## Zn3Se2Te (space group I-4m2, #119)
Stillinger-Weber (force field) results
remark: without LO-TO splitting
highest zone-center phonon: 324 cm⁻¹

## La5Cd2Sn (space group I4/mcm, #140), on the lattice of La5Zn2Sn
HSE06 hybrid DFT results
density of states within about 0.4 eV of the Fermi level: 0.939 states/eV per atom

## Ba3Sc2Cr2As2O5 (space group I4/mmm, #139), -3% biaxial strain in the (100) plane, other dimensions held
r2SCAN meta-GGA results
magnetic moment: 0.00 μB per atom

## CdHg2Zn2S5 (space group R3m, #160)
PET-OMAD-S (machine-learned potential) results
elastic constant C44: 17.92 GPa
Poisson's ratio (Hill average): 0.356
longitudinal speed of sound in a polycrystal: 3.909 km/s
transverse speed of sound in a polycrystal: 1.847 km/s
elastic Debye temperature: 218.7 K

## CoNiP (space group P4/nmm), -1.5% biaxial strain in the (100) plane
r2SCAN meta-GGA results
remark: doubtful
energy relative to the unstrained cell: 6.136 meV/atom

## LaSm3N4 (space group Pm-3m, #221), -2.4% uniaxial strain along [110]
HISS results
largest spin moment on one atom: 4.949 μB

## KNaBa2Br6 (space group R3, #146)
HSE06 hybrid DFT results
volume: 40.3 Å³ per atom

## C16H10ZnN4O2 (space group P-1, #2), at 6 GPa
rVV10 results
remark: doubtful
electron effective mass: 4.00 electron masses

## AuCu2GaTe4 (space group Fmm2, #42)
r2SCAN meta-GGA results
lattice constant a: 8.529 Å
lattice constant b: 8.555 Å
lattice constant c: 11.97 Å
density: 6.877 g/cm³
mean distance to the nearest neighbour: 2.578 Å

## Al7P4Sb3 (space group R3, #146)
DFT (PBEsol) results
lowest optical phonon at the zone centre (negative if imaginary): 77.21 cm⁻¹
mean electronic relative permittivity: 10.33
long-wavelength refractive index (mean over directions): 3.214

## Fe3Sn (space group P63/mmc, #194), +1% uniaxial strain along [1-100]
PBEsol+SOC results
magnetic moment: 1.65 μB per atom
expt.: Fe3Sn (P63/mmc): net moment = 1.7 μB/atom (at 2 K, by SQUID magnetometry, on a single crystal)

## Ca2InBi5 (space group I4/mmm, #139)
DFT (PBEsol) results
lattice constant a: 6.927 Å
lattice constant c: 9.713 Å
density: 8.835 g/cm³
mean distance to the nearest neighbour: 3.449 Å